DFT results

According to r²SCAN+D3(BJ), a Bi<sub>Sn</sub> center (next to 4 S and 2 Se) in Hf<sub>2</sub>Sn<sub>2</sub>S<sub>7</sub>Se (Pm) (1/4 substitution) has a lattice constant a of 6.473 Å, a lattice constant b of 3.675 Å, a lattice constant c of 11.98 Å, a mean distance from the doped site to its 6 nearest neighbours of 2.718 Å and a change in volume per atom of 1.326 %. At the DFT (r2SCAN) level, an As<sub>N</sub> center in CaMg<sub>2</sub>N<sub>2</sub> (P-3m1) (1/18 substitution) shows a lattice constant a of 3.578 Å, a lattice constant c of 6.145 Å, a mean distance from the doped site to its 4 nearest neighbours of 2.470 Å and a change in volume per atom of 4.207 %. At the DFT (PBEsol) level, Ti4MnRh3 (P4/mmm) shows a lattice constant a of 2.949 Å, a lattice constant c of 12.83 Å, a density of 8.260 g/cm³, a mean distance to the nearest neighbour of 2.612 Å and a mean distance from Rh to its 14 nearest neighbours of 2.831 Å. At the DFT (r2SCAN) level, a Sc<sub>Ge</sub> center in A15 Nb<sub>3</sub>Ge (doped with 6.25% scandium) shows a lattice constant a of 5.156 Å, a mean distance from the doped site to its 12 nearest neighbours of 2.946 Å and a change in volume per atom of 0.480 %. At the hybrid DFT (HSE06) level, Bi<sub>2</sub>Si<sub>2</sub>O<sub>7</sub> (C2/m) shows a lattice constant a of 7.068 Å, a lattice constant b of 9.350 Å, a lattice constant c of 4.712 Å, a density of 6.353 g/cm³, a mean distance to the nearest neighbour of 1.748 Å and a β of the conventional cell of 100.3 °. According to DFT (r2SCAN), Sc5HfN6 (C2/m) has a lattice constant a of 5.510 Å, a lattice constant b of 9.545 Å and a lattice constant c of 5.509 Å. When GdCuIn (P-62m) is measured, a = 7.463, c = 3.996 Å. According to DFT (PBEsol), GdCuIn (P-62m) has a lattice constant a of 7.376 Å, a lattice constant c of 3.950 Å, a density of 8.984 g/cm³, a mean distance to the nearest neighbour of 2.821 Å and a shortest distance between two atoms of 2.711 Å. As measured, VTe2 (P-3m1) has a = 3.689, c = 6.405 Å (CdI2 type). At the r²SCAN+D3(BJ) level, 1T-VTe2 (P-3m1) shows a lattice constant a of 3.696 Å and a lattice constant c of 6.498 Å. According to DFT (r2SCAN), Y<sub>3</sub>PtGa<sub>3</sub>Sn<sub>2</sub> (P-62m) has a lattice constant a of 7.305 Å, a lattice constant c of 4.317 Å, a density of 7.560 g/cm³, a mean distance to the nearest neighbour of 2.804 Å and a shortest distance between two atoms of 2.706 Å. At the DFT (r2SCAN) level, Ga substituting for In in CrVO4-type InPO4 (Cmcm) (1 in 8) shows a lattice constant a of 5.317 Å, a lattice constant b of 7.989 Å, a lattice constant c of 6.731 Å, a mean distance from the doped site to its 6 nearest neighbours of 2.022 Å and a change in volume per atom of -2.002 %. According to DFT (r2SCAN), Mg2ZnSb2 (P3m1) has a lattice constant a of 4.436 Å and a lattice constant c of 7.252 Å. According to DFT (r2SCAN), a Mg<sub>Mn</sub> center in Mn<sub>4</sub>Ir<sub>7</sub>Ge<sub>6</sub> (Im-3m) (1/8 substitution) (remark: not the ground state) has a lattice constant a of 8.044 Å, a mean distance from the doped site to its 12 nearest neighbours of 2.884 Å and a change in volume per atom of 0.257 %. At the DFT (r2SCAN) level, Hf<sub>4</sub>Zn<sub>5</sub>GaAl<sub>6</sub> (Fmmm) (middle pair) shows a lattice constant a of 8.047 Å, a lattice constant b of 15.99 Å, a lattice constant c of 16.16 Å and a shortest distance between the two Ga atoms of 3.993 Å. According to DFT (r2SCAN), a Mo<sub>Ru</sub> center in RuN<sub>2</sub> (Pnnm) (1/8 substitution) has a lattice constant a of 4.037 Å, a lattice constant b of 4.922 Å, a lattice constant c of 2.734 Å, a mean distance from the doped site to its 6 nearest neighbours of 2.123 Å and a change in volume per atom of 0.787 %. At the DFT (r2SCAN) level, Ge substituting for Al in Ga3AlNP3 (Pmm2) (1 in 4) shows a lattice constant a of 3.699 Å, a lattice constant b of 3.714 Å, a lattice constant c of 10.39 Å, a mean distance from the doped site to its 4 nearest neighbours of 2.331 Å and a change in volume per atom of 0.332 %. According to DFT (r2SCAN), Sr<sub>2</sub>Zn<sub>3</sub>Ga<sub>5</sub> (P-4m2) has a lattice constant a of 4.341 Å and a lattice constant c of 10.82 Å. According to hybrid DFT (HSE06), Se substituting for Si in MgSiO3 post-perovskite (Cmcm) (8.33% Se) has a lattice constant a of 2.708 Å, a lattice constant b of 9.138 Å, a lattice constant c of 6.704 Å, a mean distance from the doped site to its 6 nearest neighbours of 1.989 Å and a change in volume per atom of 2.577 %. At the DFT (r2SCAN) level, Ti<sub>2</sub>PdCu<sub>2</sub> (P4/nmm) shows a lattice constant a of 3.187 Å and a lattice constant c of 13.97 Å. At the DFT (r2SCAN) level, Nb substituting for In in thortveitite-type In2Ge2O7 (C2/m) (1 in 6) shows a lattice constant a of 6.886 Å, a lattice constant b of 8.688 Å, a lattice constant c of 4.957 Å, a mean distance from the doped site to its 6 nearest neighbours of 2.055 Å and a change in volume per atom of 0.984 %. At the DFT (r2SCAN) level, VCoGe (Pnma) shows a lattice constant a of 6.020 Å, a lattice constant b of 3.634 Å, a lattice constant c of 6.899 Å, a density of 8.033 g/cm³, a mean distance to the nearest neighbour of 2.375 Å and a mean distance from V to its 11 nearest neighbours of 2.680 Å. At the DFT (r2SCAN) level, a N<sub>O</sub> center (next to 3 Ga) in ZnGa<sub>2</sub>GeO<sub>6</sub> (P-3m1) (1/24 substitution) shows a lattice constant a of 3.026 Å, a lattice constant c of 14.17 Å, a mean distance from the doped site to its 3 nearest neighbours of 1.838 Å and a change in volume per atom of 0.028 %. At the hybrid DFT (HSE06) level, a Br<sub>Cl</sub> center in ZnN<sub>4</sub>H<sub>8</sub>Cl<sub>2</sub> (C2/m) (1/6 substitution) shows a lattice constant a of 9.092 Å, a lattice constant b of 8.253 Å, a lattice constant c of 4.171 Å, a mean distance from the doped site to its 5 nearest neighbours of 2.628 Å and a change in volume per atom of 1.561 %. At the DFT (r2SCAN) level, a Ga<sub>Zn</sub> center in PbSn<sub>2</sub>ZnS<sub>4</sub> (P1) (1/4 substitution) shows a lattice constant a of 3.919 Å, a lattice constant b of 6.995 Å, a lattice constant c of 8.032 Å, a mean distance from the doped site to its 4 nearest neighbours of 2.307 Å and a change in volume per atom of 0.127 %. At the DFT (r2SCAN) level, a Nb<sub>Cd</sub> center in wurtzite CdSe (doped with 25% niobium) shows a lattice constant a of 4.334 Å, a lattice constant c of 6.987 Å, a mean distance from the doped site to its 4 nearest neighbours of 2.585 Å and a change in volume per atom of -1.780 %. At the DFT (r2SCAN) level, TaNbMoAl<sub>9</sub> (Fmm2) shows a lattice constant a of 5.401 Å, a lattice constant b of 8.455 Å and a lattice constant c of 16.21 Å. At the DFT (r2SCAN) level, a Co<sub>Ni</sub> center in NiAgAl<sub>2</sub> (P4/mmm) (1/8 substitution) shows a lattice constant a of 2.875 Å, a lattice constant c of 6.728 Å, a mean distance from the doped site to its 8 nearest neighbours of 2.462 Å and a change in volume per atom of -0.113 %. At the DFT (r2SCAN) level, vanadium substituting for Pd in L12 PdCu<sub>3</sub> (1/8 substitution) shows a lattice constant a of 3.674 Å, a mean distance from the doped site to its 12 nearest neighbours of 2.592 Å and a change in volume per atom of 0.204 %. At the DFT (r2SCAN) level, a Zr<sub>Ti</sub> center (3-fold site) in Ti<sub>3</sub>GaN<sub>2</sub> (P6<sub>3</sub>/mmc) (1/24 substitution) shows a lattice constant a of 3.010 Å, a lattice constant c of 18.17 Å, a mean distance from the doped site to its 3 nearest neighbours of 2.198 Å and a change in volume per atom of 1.105 %. Experiment gives Ag3O (P-31m) a = 5.318, c = 4.951 Å (diffraction). At the DFT (r2SCAN) level, Ag<sub>3</sub>O (P-31m) shows a lattice constant a of 5.322 Å and a lattice constant c of 4.970 Å. According to DFT (r2SCAN), a Sb<sub>Pb</sub> center in NaPbIrH<sub>6</sub> (F-43m) (1/4 substitution) has a lattice constant a of 7.471 Å and a change in volume per atom of 1.427 %. At the DFT (r2SCAN) level, a Zn<sub>Cu</sub> center in chalcopyrite CuGaSe<sub>2</sub> (I-42d) (1/10 substitution) shows a lattice constant a of 5.627 Å, a lattice constant c of 11.20 Å, a mean distance from the doped site to its 4 nearest neighbours of 2.466 Å and a change in volume per atom of 1.638 %. At the r²SCAN+rVV10 level, V<sub>2</sub>ReMoS<sub>8</sub> (Pmm2) shows a lattice constant a of 3.143 Å, a lattice constant b of 12.16 Å and a lattice constant c of 5.462 Å.